How well do first-principles methods describe Li13P4N10Cl3 (Fm-3m)?

Volume
- calculated, r2SCAN: 11.07 Å³/atom
- measured: 11.27 Å³/atom (298 K, diffraction)